{"compound": "Pt3Cu", "space_group": "Cmmm", "method": "r2SCAN", "average DOS within approximately ±0.2 eV of the Fermi level [states/eV per atom]": 0.777, "⟨vF⟩ [10⁵ m/s]": 5.321, "direction-averaged ωp [eV]": 7.476, "orientationally averaged ρλ figure of merit [10⁻¹⁶ Ω m²]": 6.038}
{"compound": "cadmium platinum arsenide CdPt5As", "space_group": "P4/mmm", "system": "fixed CdPt5P cell", "method": "r2SCAN", "lowest zone-centre optic mode frequency (negative when imaginary) [cm-1]": 73.11}
{"compound": "Hf2N2Te", "space_group": "Immm", "method": "PBEsol", "remark": "doubtful", "mean electronic dielectric constant ε∞": 9.804, "direction-averaged n(0)": 3.131}
{"compound": "Ni-Pd compound Ni2Pd7", "space_group": "Fmmm", "method": "MACE-MPA-0 (machine-learned potential)", "elastic Debye temperature θD [K]": 315.1}
{"compound": "Nb-Fe-Co compound Nb2Fe3Co", "space_group": "R-3m", "method": "HSE03", "net spin moment [μB/atom]": 1.79}
{"compound": "NaMgAsO4", "space_group": "I-4", "system": "pressurized to 10 GPa", "method": "HISS", "calculated lowest direct bandgap [eV]": 7.508}
{"compound": "AgCu2Sn2", "space_group": "P-6m2", "method": "r2SCAN+rVV10", "formation energy [eV/atom]": 0.27}
{"compound": "strontium yttrium silver selenide Sr2YAgSe4", "space_group": "P2/m", "method": "LDA", "directional harmonic mean hole mass ⟨1/mh*⟩⁻¹ [m_0]": 0.424}
{"compound": "Ti-Pd compound Ti5Pd", "space_group": "Cmmm", "system": "under uniaxial strain of +1% in the [100] direction", "method": "MEAM (force field)", "lowest zone-centre optic mode frequency (negative when imaginary) [cm-1]": 74.71}
{"compound": "vanadium hafnium tungsten carbide VHf2WC4", "space_group": "Pmmm", "method": "PBEsol", "B0 [GPa]": 289}
{"compound": "TaNbSi4", "space_group": "Cm", "method": "r2SCAN", "average DOS within approximately ±0.2 eV of the Fermi level [states/eV per atom]": 0.528, "direction-averaged ωp [eV]": 4.445, "orientationally averaged ρλ figure of merit [10⁻¹⁶ Ω m²]": 12.92}
{"compound": "Cu-Sn compound Cu3Sn", "space_group": "I4/mmm", "method": "r2SCAN", "V/N [A^3/atom]": 14.0, "experiment": "Cu3Sn (Cmcm): volume 14.29 Å³/atom (293 K, diffraction)"}
{"compound": "V2NbSi2", "space_group": "P4/mbm", "method": "r2SCAN+SOC", "V/N [A^3/atom]": 14.0}
{"compound": "ordered Cd0.125Hg0.375Zn0.5S", "space_group": "P3m1", "method": "PET-OMat-S+D3(BJ) (machine-learned potential)", "V/N [A^3/atom]": 22.4}
{"compound": "calcium palladium rhodium germanide CaPdRhGe2", "space_group": "I-4m2", "method": "HSE06", "remark": "without LO-TO splitting", "highest Γ-point phonon frequency [cm-1]": 242}
{"compound": "magnesium cadmium zinc telluride Mg3Cd2ZnTe6", "space_group": "P3m1", "method": "PBEsol", "second-order elastic constant C13 [GPa]": 26.87, "second-order elastic constant C33 [GPa]": 68.13, "second-order elastic constant C44 [GPa]": 10.89, "Hill-averaged Poisson ratio": 0.350, "polycrystalline P-wave velocity [km/s]": 3.451, "speed of sound (shear waves, polycrystal) [km/s]": 1.658}